DFT (LDA) run on Al2NP in P3m1, No. 156 (remark: without LO-TO splitting) finished: highest-frequency Γ mode without LO–TO splitting = 655 cm-1
RPBE run on TiN in Fm-3m, No. 225, at the lattice parameters of ZrN finished: C44 = 117.7 GPa, ν (Hill average) = 0.152, longitudinal wave velocity of the polycrystalline aggregate = 6.509 km s⁻¹, shear sound speed (polycrystalline) = 4.171 km s⁻¹, Debye temperature from elastic constants = 590.5 K [experiment: unstrained TiN (cubic, Fm-3m): Poisson's ratio 0.19; unstrained TiN (rock-salt (B1), Fm-3m): Debye temperature 636 K]
HSE06@PBE run on Li2TaNbO6 in R3, No. 146 finished: computed band gap = 5.5 eV
DFT-PBEsol run on AlNbO4 in I-4m2, No. 119, at the lattice parameters of ScNbO4 finished: C33 = 155.1 GPa, C44 = 61.43 GPa, ν (Hill average) = 0.265, longitudinal wave velocity of the polycrystalline aggregate = 6.810 km s⁻¹, shear sound speed (polycrystalline) = 3.853 km s⁻¹, Debye temperature from elastic constants = 542.0 K
PBE+D3(BJ) run on ordered In0.5Ga0.5Se in P-6m2, No. 187 finished: lattice parameter along the a axis = 3.900 angstrom, lattice parameter c = 16.23 angstrom, calculated density = 5.320 g/cm³, mean distance to the closest neighbouring atom = 2.557 angstrom
DFT-PBE run on ordered PtGe0.5Si0.5 in Pmc21, No. 26, (001) in-plane biaxial strain of +1.5% finished: density of electronic states g(E) within roughly 0.2 eV on either side of the Fermi level = 0.263 states/eV per atom, strain energy = 4.828 meV per atom, direction-averaged in-plane stress σip (positive for tension) = 3.305 GPa
DFT-PBE run on IrNi2Cu in P4/mmm, No. 123 finished: density of electronic states g(E) within roughly 0.4 eV on either side of the Fermi level = 1.461 states/eV per atom, spin polarisation near the Fermi level = -27.21 %, highest spin moment of any atom = 0.542 Bohr magnetons
DFT-PBE run on TaTiO4 in P21/c, No. 14 finished: average distance from the Ti site to its 6 nearest neighbors = 2.083 angstrom
MACE-MPA-0+D3(BJ) (machine-learned potential) run on Zr5SiN8 in R-3m, No. 166 finished: Hill-averaged shear modulus GH = 64.83 GPa, Young's modulus E in the Hill approximation = 174.6 GPa, C11 = 317.6 GPa, C12 = 152.9 GPa, C13 = 122.6 GPa, C33 = 281.3 GPa
rigid-ion Morse (force field) run on ordered Sn0.75Ge0.25O2 in Cmmm, No. 65 finished: bulk modulus B = 229 GPa
DFT-PBEsol run on BaSrZrSnO6 in Pmmm, No. 47 finished: computed band gap = 3.5 eV
PET-MAD-S 1.6 (machine-learned potential) run on Pd2GeIn in C222, No. 21 finished: atomic volume = 17 A^3/atom
PET-MAD-S 1.6 (machine-learned potential) run on HfW3Ge2Si6 in Cm, No. 8 finished: frequency of the lowest Γ-point optical mode (negative values denote imaginary frequencies) = 100.3 cm-1
GFN1-xTB (tight binding) run on W3MoS4Se4 in Cm, No. 8, (100) in-plane biaxial strain of +0.8% finished: hole conductivity effective mass (directional harmonic mean) = 0.719 m₀, strain energy = 1.440 meV per atom, direction-averaged in-plane stress σip (positive for tension) = 1.588 GPa
DFT-PBEsol run on KNaSe in Pnma, No. 62 finished: lattice parameter along the a axis = 7.987 angstrom, cell parameter along the b axis = 4.755 angstrom, lattice parameter c = 8.663 angstrom, calculated density = 2.848 g/cm³, mean distance to the closest neighbouring atom = 3.038 angstrom [experiment: a = 8.063, b = 4.817, c = 8.651 Å (diffraction, on the paper's own axes)]
DFT (LDA) run on TaW3O8 in Pmmm, No. 47, (100)-plane biaxial strain: -2.25%, cell clamped out of plane finished: density of electronic states g(E) within roughly 0.4 eV on either side of the Fermi level = 0.389 states/eV per atom
PET-OMat-S (machine-learned potential) run on ordered Ge0.5Si0.5O2 in F-43m, No. 216 finished: bulk modulus B = 127 GPa
DFT-PBEsol run on YSc2InP4 in I4/mmm, No. 139 finished: calculated density = 4.344 g/cm³, mean distance to the closest neighbouring atom = 2.700 angstrom, lattice parameter along the a axis = 5.429 angstrom, lattice parameter c = 10.83 angstrom, average distance from the P site to its 6 nearest neighbors = 2.712 angstrom
DFT-PBEsol run on PbZnSSe in P3m1, No. 156 finished: formation enthalpy = -0.5 eV atom⁻¹
PET-OMAD-S (machine-learned potential) run on Y6AlC2Pb in P4/mmm, No. 123 finished: Hill-averaged shear modulus GH = 68.01 GPa, Young's modulus E in the Hill approximation = 158.4 GPa, C11 = 181.3 GPa, C12 = 26.89 GPa, C13 = 27.81 GPa, C33 = 181.2 GPa
DFT-r2SCAN run on NaTi2Cr6O13 in R-3, No. 148 finished: computed E_CBM − E_VBM over the mesh k-points only (may exceed the true Eg, taken as 0 if below 0.1 eV) = 0.00 eV
PET-OMat-S (machine-learned potential) run on SiC in P3m1, No. 156 (remark: without LO-TO splitting) finished: highest-frequency Γ mode without LO–TO splitting = 942 cm-1 [experiment: SiC (3C (zinc blende), F-43m): highest zone-centre phonon 797.5 cm⁻¹ (292 K, FTIR reflectance)]
rev-vdW-DF2 run on SbB3N4 in P-6m2, No. 187 finished: formation enthalpy = 1.1 eV atom⁻¹
DFT-PBEsol run on SrLa2Sn3O9 in P-3m1, No. 164, at 10 gigapascals finished: relative volume variation = -7.876 %